DFT results

We ran hybrid DFT (HSE06) on a neutral Se vacancy defect (VSe) in Sn4S5Se3 (space group R3m) (24-atom cell) and found that its calculated maximum gap around the Fermi energy is 0.686 eV and its calculated HOMO-LUMO gap is 0.686 eV. When undoped SnS1.25Se0.75 (alloy, P-3m1) is measured, the optical gap is 1.71 eV (300 K, piezoreflectance). We ran PBE0@PBE on neutral interstitial H (H_i) in YLiNCl (space group R3m) (28-atom cell) and found that its calculated maximum gap around the Fermi energy is 3.834 eV, its calculated HOMO-LUMO gap is 1.530 eV, its net spin magnetic moment per cell is 1 μB and its maximum atom-resolved spin moment is 0.106 μB.